[TPSS] Ba₂ScTaO₆ (Fm-3m): computed minimum direct energy gap = 3.292 eV [experimental value: band gap 4.66 eV (powder, diffuse reflectance)]
[LDA] PbCd₄Se₅ (C2/m): volume per atom = 23 A^3/atom
[GGA-PBEsol] NiCu3Al3 (Cm): cell parameter a = 8.743 angstrom, unit-cell parameter b = 3.099 angstrom, unit-cell parameter c = 6.407 angstrom, volumetric mass density = 6.333 g/cm^3, ⟨dNN⟩ = 2.480 angstrom, conventional unit-cell parameter β = 94.05 °
[MACE-MPA-0 (machine-learned potential)] LiCu₃O₂ (Pn-3m): softest optical mode frequency at q = 0 (negative if unstable) = -156.7 1/cm
[r²SCAN] perovskite TlMnF₃, uniaxial strain ε = +0.75% along [001] (remark: doubtful): orientationally averaged effective hole mass (harmonic average) = 3.707 m_0
[GGA-PBE] HfWO₅ (I4mm) (remark: doubtful): orientationally averaged effective hole mass (harmonic average) = 1.633 m_0
[GGA-PBEsol] RuCoSi (Pm): computed bandgap = 0.0 eV
[r2SCAN+D3(BJ)] In₃GaSe₃S (P3m1), +6.75% [1-100]/[0001] shear strain: E_strain = 2.567 meV/atom, shearing stress = 0.153 GPa